First-principles data

At the r2SCAN level, a (10-10)-oriented Sr2Pt3Zn6 surface (#189) (13.3 Å film) shows a calculated bandgap of 0.00 eV.
At the PBEsol level, a neutral V_C center (next to 3 Mo and 3 Nb) in TaNbMo2C3 (#160) (28-atom cell) shows a D(E) averaged from about 0.4 eV below to about 0.4 eV above E_F of 0.426 states/eV per atom.
At the PBEsol level, La3Ga2Ge4 (#12) shows a D(E) averaged from about 0.2 eV below to about 0.2 eV above E_F of 0.457 states/eV per atom, a modulus of rigidity (Hill average) of 29.83 GPa, a Hill Young's modulus E_H of 78.46 GPa, a ν_VRH of 0.315, a longitudinal sound velocity v_l (polycrystalline) of 4.023 km/s and a S-wave velocity of the polycrystalline material of 2.090 km/s.
At the HSE06 level, a sheet of ordered PtS0.5Se1.5 shows an electron affinity (EA) of 4.21 eV.
According to LDA, Nb3Rh (Pm-3n) has an atomic volume of 16.4 Å³/atom. As measured, it has a volume of 16.73 Å³/atom (diffraction).
According to PBEsol, YVGe (#129) has an atomic volume of 18.9 Å³/atom.
According to r2SCAN, Al substituting for Si (next to 6 Ni and 2 Si) in Ni4GeSi3 (Cmc21) (8.33% Al) has a D(E) averaged from about 0.4 eV below to about 0.4 eV above E_F of 0.263 states/eV per atom.
At the PBEsol level, a neutral S-on-Zn antisite (site 2 of 6) in Zn2STe (Cm) (36-atom cell, from the pure elements) (remark: doubtful: it relaxed to a cell whose proportions differ from the given one's by over 8%) shows a defect formation enthalpy ΔH_f of 2.60 eV.
According to HISS, the (100) surface of CsHO (Pnma) (8.8 Å film) has an electron affinity (EA) of 0.57 eV.
At the PBEsol level, a neutral Cu vacancy (next to 4 Ag and 8 Cu) in PtAgCu6 (P4/mmm) (32-atom cell, from the pure elements) shows a defect formation enthalpy ΔH_f of 0.95 eV.
According to HSE06, a Fe_Ni center in monoclinic nickel(II) tungstate (1 in 4) (remark: doubtful: it includes the strain energy of another functional's geometry) has an energy of substitution of -0.11 eV.
According to r2SCAN, a neutral V_O center in Sr3LaFe4O12 (#229) (40-atom cell) has an average nearest-neighbor outward relaxation at the defect site of 0.048 Å and a largest host-atom relaxation distance of 0.269 Å.